With DFT (r2SCAN), we obtain for Cd2Be2STe3 in No. 156 (remark: without LO-TO splitting) a top optical phonon of 507 cm-1. With optB88-vdW, we obtain for Mg2Zn4S2Te3Se in No. 5 (remark: doubtful: it includes the strain energy of another functional's geometry) an energy of mixing from MgZn2SSe2 and MgZn2STe2 in the Imm2 structure of -2.004 meV/atom. With TM, we obtain for Pd9Al2Sn in No. 164 a density of states within about 0.4 eV of the Fermi level of 0.682 states/eV per atom. Calculations on Cd4Zn2Se5Te in No. 156 with PET-OMat-S (machine-learned potential) yield a volume of 28.8 Å³/atom. Calculations on CsAg2RhCl6 in No. 148 with DFT-PBEsol yield a volume of 29.3 Å³/atom. Calculations on Ti2W7 in No. 164 with MACE-MPA-0 (machine-learned potential) yield a volume of 16.1 Å³/atom. With rMS-RPBEl, we obtain for TiCu2 in No. 191 a volume of 13.1 Å³/atom. Calculations on TiOsTl2 in No. 216 with hybrid DFT (HSE06) (remark: doubtful: it includes the strain energy of another functional's geometry) yield an energy of formation of 0.65 eV/atom. With HISS, we obtain for FeCo3Pd2 in No. 10 (remark: doubtful: the cell isn't fully relaxed) a density of states within about 0.2 eV of the Fermi level of 0.311 states/eV per atom, a spin polarisation near the Fermi level of -40.26 % and a largest spin moment on one atom of 3.404 μB. With HSE06+D3(BJ), we obtain for MoVS2Se2 in No. 187 a volume of 17.6 Å³/atom. Calculations on ordered Hf0.75Ti0.25S2 in No. 166 with DFT (LDA) yield a volume of 20.5 Å³/atom. With vdW-DF2, we obtain for AlSc3Ru2 in No. 123 a volume of 18.4 Å³/atom. Calculations on Au5Pt in No. 123 with hybrid DFT (HSE06) yield a lowest optical phonon at the zone centre (negative if imaginary) of 39.30 cm⁻¹. Calculations on MgZn2O3 in No. 119 ((110) biaxial strain, ε = -0.75%) with PET-MAD-S 1.6 (machine-learned potential) yield a volume of 11.8 Å³/atom. With DFT-PBEsol, we obtain for BaTeI in No. 71 a hole mass (harmonic mean over directions) of 1.242 m_e. Calculations on InAsO4 in I41/a (on the lattice of BiAsO4) with SCAN+rVV10 yield a calculated smallest direct gap of 0.880 eV. Calculations on Rb2CaThTe4 in No. 10 with DD-r2SCANH+SOC yield a calculated smallest direct gap of 2.408 eV. With DFT-PBEsol, we obtain for CuAsSe in No. 164 (remark: without LO-TO splitting) a top optical phonon of 262 cm-1. With optB88-vdW, we obtain for Mo3P in No. 223 a volume of 14.6 Å³/atom. In experiments on Mo3P (I-42m), the volume is 14.46 Å³/atom (173 K, diffraction). Calculations on Mg3Y4Al in No. 123 with mBEEF yield a density of states within about 0.2 eV of the Fermi level of 0.831 states/eV per atom. With DFT (LDA), we obtain for Zr5WC3 in P3m1 (remark: doubtful) a density of states within about 0.2 eV of the Fermi level of 0.851 states/eV per atom. With hybrid DFT (HSE06), we obtain for Sn3Sb2 in No. 164 a calculated band gap of 0.00 eV. When Sn3Sb2 (phase not stated) is measured, the band gap is 0 eV (a metal, no gap). With SevenNet-l3i5 (machine-learned potential), we obtain for BaNb2O6 in No. 12 (uniaxial strain ∥ [001]: -2.4%) an energy relative to the unstrained cell of 3.665 meV/atom and a uniaxial stress, positive in tension of -3.079 GPa. With PET-MAD-S 1.6 (machine-learned potential), we obtain for FrCsAgTlCl6 in No. 216 a longitudinal speed of sound in a polycrystal of 3.371 km/s, a transverse speed of sound in a polycrystal of 1.780 km/s and an elastic Debye temperature of 191.5 K. Calculations on K2Ba2GaBO6 in No. 8 with DFT-PBEsol yield an energy of formation of -2.22 eV/atom. Calculations on V2In in No. 139 (uniaxial strain ∥ [001]: +1.5%) with hybrid DFT (HSE06) yield a calculated band gap of 0.00 eV. With BKS (force field), we obtain for stishovite (SiO2) in No. 136 (uniaxial strain ∥ [100]: -1%) a volume of 7.6 Å³/atom. As measured, unstrained SiO2 (P42/mnm) has a volume of 7.75 Å³/atom (diffraction). Calculations on K2AcScSe4 in No. 10 (cell parameters taken from K2AcYSe4) with DFT (r2SCAN) yield a mean distance to the nearest neighbour of 3.005 Å and a mean distance from the Sc site to its 6 nearest neighbours of 2.851 Å. With hybrid DFT (HSE06), we obtain for Ag2PbBr4 in No. 12 (remark: doubtful: the k-points may have missed a band edge, or a crossing of bands) a calculated band gap of 3.49 eV. With SCAN, we obtain for Ga2Al2N3Sb in No. 35 a density of states within about 0.2 eV of the Fermi level of 0.301 states/eV per atom. With DFT-PBEsol, we obtain for Pt6InGe in I-42m a volume of 15.5 Å³/atom. With B3LYP+SOC, we obtain for SrHOI in No. 186 (at a pressure of 6 GPa) a calculated band gap of 5.14 eV.